{"formula": "VSnTe4", "sg": "P2/m", "xc": "DFT (LDA)", "mean density of states in a window of roughly ±0.2 eV centred on EF [states/eV per atom]": 0.635, "largest atomic spin magnetic moment [μ_B]": 0.005}
{"formula": "Ni2Cu3Al3", "sg": "C2/m", "xc": "DFT (PBEsol)", "mean density of states in a window of roughly ±0.2 eV centred on EF [states/eV per atom]": 0.341}
{"formula": "VNbCN", "sg": "P3m1", "case": "-3% biaxial strain in the (0001) plane", "xc": "DFT (r2SCAN)", "mean density of states in a window of roughly ±0.2 eV centred on EF [states/eV per atom]": 0.436, "avg. Fermi velocity vF [10⁵ m/s]": 3.735, "E(ε) − E(0) [meV per atom]": 41.27, "mean in-plane normal stress in the tension-positive convention [GPa]": -23.16}
{"formula": "HfMo2Se6", "sg": "P-3m1", "xc": "rev-vdW-DF2", "mean density of states in a window of roughly ±0.2 eV centred on EF [states/eV per atom]": 0.391}
{"formula": "KCuVN2", "sg": "P-4m2", "xc": "DFT (PBEsol)", "mean density of states in a window of roughly ±0.2 eV centred on EF [states/eV per atom]": 0.418, "spin polarization P close to the Fermi level [%]": 34.79, "largest atomic spin magnetic moment [μ_B]": 0.813}
{"formula": "ordered HfVSi1.5Ge0.5", "sg": "Pm", "xc": "SCAN", "mean density of states in a window of roughly ±0.2 eV centred on EF [states/eV per atom]": 0.493}
{"formula": "ordered Sn0.5Ge0.5", "sg": "F-43m", "case": "at 4 GPa", "xc": "DFT (PBE)", "remark": "doubtful", "mean density of states in a window of roughly ±0.2 eV centred on EF [states/eV per atom]": 0.031}
{"formula": "BiVTe4", "sg": "P-6m2", "xc": "PBE+D3(BJ)", "mean density of states in a window of roughly ±0.2 eV centred on EF [states/eV per atom]": 0.578, "spin polarization P close to the Fermi level [%]": -25.35, "largest atomic spin magnetic moment [μ_B]": 0.840}
{"formula": "SnReSe4", "sg": "P2/m", "xc": "DFT (PBEsol)", "mean density of states in a window of roughly ±0.2 eV centred on EF [states/eV per atom]": 0.680, "spin polarization P close to the Fermi level [%]": 16.98, "largest atomic spin magnetic moment [μ_B]": 0.612}
{"formula": "rock-salt ErSb", "sg": "Fm-3m", "case": "-1% biaxial strain in the (111) plane", "xc": "RPBE", "mean density of states in a window of roughly ±0.2 eV centred on EF [states/eV per atom]": 5.194, "avg. Fermi velocity vF [10⁵ m/s]": 0.638, "spin polarization P close to the Fermi level [%]": -93.50, "largest atomic spin magnetic moment [μ_B]": 2.619, "lab value": "unstrained ErSb (Fm-3m): ordered moment 7 μB (powder, for Er, neutron diffraction)"}
{"formula": "LaNi4Cu", "sg": "P-6m2", "xc": "DFT (r2SCAN)", "mean density of states in a window of roughly ±0.2 eV centred on EF [states/eV per atom]": 0.755, "spin polarization P close to the Fermi level [%]": -55.36, "largest atomic spin magnetic moment [μ_B]": 0.293}
{"formula": "delta′-Ti2N", "case": "+1% biaxial strain in the (100) plane", "xc": "DFT (PBEsol)", "mean density of states in a window of roughly ±0.2 eV centred on EF [states/eV per atom]": 0.410, "E(ε) − E(0) [meV per atom]": 2.879, "mean in-plane normal stress in the tension-positive convention [GPa]": 3.840}
{"formula": "KLaPbNbO6", "sg": "F-43m", "case": "at 2.5 GPa", "xc": "DFT (r2SCAN)", "remark": "doubtful: the average over energy may be far from the value at the Fermi level itself, and can even change the other way", "mean density of states in a window of roughly ±0.2 eV centred on EF [states/eV per atom]": 0.182}
{"formula": "TaSTe", "sg": "P-6m2", "xc": "rev-vdW-DF2", "mean density of states in a window of roughly ±0.2 eV centred on EF [states/eV per atom]": 1.105}
{"formula": "TiSi", "sg": "Cmmm", "case": "+0.5% uniaxial strain along [001]", "xc": "rSCAN", "mean density of states in a window of roughly ±0.2 eV centred on EF [states/eV per atom]": 0.539}
{"formula": "Ag3Cu3Sn2", "sg": "Pm", "xc": "DFT (PBE)", "mean density of states in a window of roughly ±0.2 eV centred on EF [states/eV per atom]": 0.234}
{"formula": "GeSe2", "sg": "P-3m1", "xc": "PBE+D3(BJ)", "mean density of states in a window of roughly ±0.2 eV centred on EF [states/eV per atom]": 0.286, "avg. Fermi velocity vF [10⁵ m/s]": 3.323, "G_Hill [GPa]": 17.61, "Hill-averaged Young's modulus [GPa]": 45.56, "c11 [GPa]": 107.8, "c12 [GPa]": 40.16, "lab value": "GeSe2 (amorphous): shear modulus 11 GPa, Young's modulus 27.5 GPa"}
{"formula": "NiFe", "sg": "Fmmm", "xc": "DFT (PBE)", "mean density of states in a window of roughly ±0.2 eV centred on EF [states/eV per atom]": 0.835, "spin polarization P close to the Fermi level [%]": -59.38, "largest atomic spin magnetic moment [μ_B]": 2.666, "lab value": "NiFe (alloy, Fm-3m): ordered moment 2.6 μB (for Fe, neutron diffuse scattering)"}
{"formula": "ordered W0.5Mo0.5Si2", "sg": "C2/m", "case": "+1% uniaxial strain along [100]", "xc": "RPBE", "remark": "doubtful: the average over energy may be far from the value at the Fermi level itself, and can even change the other way", "mean density of states in a window of roughly ±0.2 eV centred on EF [states/eV per atom]": 0.089}
{"formula": "MnHgS2", "sg": "P-4m2", "xc": "DFT (LDA)", "remark": "not the ground state; doubtful", "mean density of states in a window of roughly ±0.2 eV centred on EF [states/eV per atom]": 0.102, "spin polarization P close to the Fermi level [%]": 15.93}
{"formula": "Ta3Ti2C3Si2", "sg": "R3m", "xc": "DFT (r2SCAN)", "mean density of states in a window of roughly ±0.2 eV centred on EF [states/eV per atom]": 0.535}
{"formula": "Ru3SiGe4", "sg": "P3m1", "xc": "DFT (PBEsol)", "mean density of states in a window of roughly ±0.2 eV centred on EF [states/eV per atom]": 0.710}
{"formula": "TiHfPTe2", "case": "ultrathin sheet", "xc": "DFT (PBE)", "mean density of states in a window of roughly ±0.2 eV centred on EF [states/eV per atom]": 0.439}
{"formula": "TiVGe2", "sg": "Pmm2", "case": "+2.25% shear strain between [001] and [010]", "xc": "DFT (PBEsol)", "mean density of states in a window of roughly ±0.2 eV centred on EF [states/eV per atom]": 0.671, "avg. Fermi velocity vF [10⁵ m/s]": 3.895}